DFT results

Within PET-OMat-S (machine-learned potential), pyrophanite (MnTiO3) [R-3] (-1.5% biaxial strain in the (0001) plane) is found to have a V/N of 11 Å³/atom. As measured, unstrained MnTiO3 (R-3) has a volume of 10.89 Å³/atom (diffraction).
Within LDA, MgScGaO4 (magnesium scandium gallium oxide) [Imma, orthorhombic] is found to have a V/N of 11 Å³/atom.
Ge2SbAsS5 [P3m1, trigonal] was studied in rev-vdW-DF2, where its V/N equals 21 Å³/atom.
Within SevenNet-0 (machine-learned potential), Al2GaAs3 [I-4m2] is found to have a V/N of 24 Å³/atom.
Within PBE, Cs5Sr2As3 [I4/mmm] (+0.75% biaxial strain in the (100) plane) is found to have a V/N of 44 Å³/atom.
1T-titanium diselenide (pressure: 4 GPa) was studied in GFN1-xTB (tight binding) (remark: doubtful: it relaxed to a cell whose proportions differ from the given one's by over 8%), where its V/N equals 18 Å³/atom. In experiments on TiSe2 (P-3m1) at ambient pressure, the volume is 21.60 Å³/atom (diffraction).
KBiHf2O6 (potassium bismuth hafnium oxide) [Amm2, orthorhombic] was studied in PBE, where its V/N equals 14 Å³/atom.
Within PBE, intermetallic Ni3Fe [C2/m, monoclinic] is found to have a V/N of 11 Å³/atom. Experimentally, Ni3Fe (Pm-3m) has a volume of 11.14 Å³/atom (diffraction).
Within SCAN, TiTaVSi6 (titanium tantalum vanadium silicide) [P2, monoclinic] ((001)-plane biaxial strain: -1%) is found to have a V/N of 13 Å³/atom.
Within PBEsol, intermetallic Mo2Pt3Pd [Pmm2, orthorhombic] ((001)-plane biaxial strain: +1%) is found to have a V/N of 15 Å³/atom.
NdTaO4 [P2/c] (+1% biaxial strain in the (010) plane) was studied in PET-OMat-S (machine-learned potential), where its V/N equals 14 Å³/atom. As measured, unstrained NdTaO4 (C2/c) has a volume of 13.06 Å³/atom (diffraction).
Cu2InGaTe4 [I-4] (+1.5% uniaxial strain along [001]) was studied in PBEsol, where its V/N equals 28 Å³/atom.
intermetallic TiNbCo4Al2 [P-4m2, tetragonal] ((001)-plane biaxial strain: -1%) was studied in PET-OMat-S (machine-learned potential), where its V/N equals 13 Å³/atom.
WMoS2Se2 [P-6m2, hexagonal] was studied in GFN1-xTB (tight binding), where its V/N equals 18 Å³/atom.
Within PET-OMat-S (machine-learned potential), ordered In0.75Al0.25N [Cm, monoclinic] is found to have a V/N of 15 Å³/atom.
Within PBE, wurtzite indium arsenide [P63mc, hexagonal] is found to have a V/N of 29 Å³/atom. Measurements on InAs (F-43m) find a volume of 27.79 Å³/atom (diffraction).